First-principles data

monoclinic Ga5AlN4P2 (Cm), ε_biax = -1% in the (001) plane by PBE => longest distance from Ga to its first shell of neighbours 2.323 Å, strain normal to the (001) plane 0.723 %
antifluorite Li2Te, at p = 4 GPa by PBEsol => lowest optical phonon at the zone centre (negative if imaginary) 317.4 cm⁻¹, mean electronic relative permittivity 5.266, long-wavelength refractive index (mean over directions) 2.295, birefringence (extraordinary less ordinary index) 0.000
tetragonal ordered InP0.6As0.4 (I-4m2) by PBEsol => calculated smallest direct gap 0.150 eV; vs measured: InP0.6As0.4 (alloy, F-43m): band gap = 0.93 eV (film, 4 K, photoluminescence)
rhombohedral In2O3, strained +1.5% in shear between [1-100] and [0001] by LDA => energy relative to the unstrained cell 0.552 meV/atom, shear stress 0.930 GPa